## Zn2InPN4 (space group Pmn21)
AM05 results
remark: doubtful: it includes the strain energy of another functional's geometry
E_form: -0.33 eV/atom

## Sn6SiO8 (space group F-43m)
MS0 results
cell volume per atom: 18.1 Å3/atom
observed: Sn6SiO8 (P63mc): volume 18.77 Å³/atom (diffraction)

## HfRuIrAl (space group F-43m), fixed TiRuIrAl cell
PBEsol results
calculated energy band gap: 0.15 eV

## GaAl2PAs2 (space group I-4m2)
PET-OMat-S (machine-learned potential) results
lowest zone-center optical phonon frequency (negative if imaginary): 80.41 cm-1

## In4AlSbP4 (space group Imm2)
HSE06 results
remark: doubtful: it includes the strain energy of another functional's geometry
alloy formation enthalpy from the Imm2 parent compounds In4AlSb5 and In4AlP5: 28.26 meV/atom

## HfIr2Cu (space group I4/mmm), fixed TaIr2Cu cell
r2SCAN results
density of states within about 0.2 eV of the Fermi energy: 0.663 states/eV per atom
avg. Fermi velocity v_F: 4.216 10⁵ m/s
orientationally averaged unscreened plasma frequency: 5.188 eV
free-carrier plasma energy in the ab plane: 5.454 eV
c-axis Drude plasma frequency: 4.610 eV
product of resistivity and electron mean free path, averaged over directions: 9.912 10⁻¹⁶ Ω m²

## MnCoTe (space group F-43m), -3% uniaxial deformation along [111]
LDA results
net spin moment: 1.33 μB/atom

## CdGaAlSSe3 (space group P1), (001) plane strained biaxially by -1%
SevenNet-0 (machine-learned potential) results
cell volume per atom: 25.8 Å3/atom

## Pd5Al (space group C2/m), fixed Pd5Sn cell
PBEsol results
lowest zone-center optical phonon frequency (negative if imaginary): 71.85 cm-1

## Cd3Be2Se2Te3 (space group R3m)
HSE06 results
calculated energy band gap: 1.29 eV

## Ca2ScTaO6 (space group P4/mmm)
r2SCAN results
remark: without LO-TO splitting
highest-frequency Γ mode without LO–TO splitting: 895 cm-1

## β-cristobalite-type germanium dioxide (space group I-42d), (001) plane strained biaxially by +3%
r2SCAN results
E_strained − E_unstrained: 2.401 meV/atom
mean in-plane normal stress in the tension-positive convention: 1.065 GPa